Simulation summary

Compound & Symmetry & Case & expt. & Theory & Result \\
\hline
BN & F-43m & - & BN (hexagonal layered, P63/mmc): smallest direct gap 6.36 eV (film, 300 K, photocurrent excitation spectroscopy) & HSE06@PBE & calculated lowest direct bandgap 10.58 eV \\
GeBiSbSe$_{4}$ & R3m & - & - & PBE+D3(BJ) & volume per atom 24 Å³/atom \\
ScYGa$_{2}$N$_{4}$ (scandium yttrium gallium nitride) & Pm & same cell size and shape as ScInGa$_{2}$N$_{4}$ & - & PBEsol & hole conductivity effective mass (directional harmonic mean) 2.370 m₀ \\
CsCdI$_{2}$Br & Pmmm & - & - & PET-MAD-S 1.6 (machine-learned potential) & lowest Γ-point phonon frequency excluding acoustic modes (imaginary reported as negative) 16.77 cm⁻¹ \\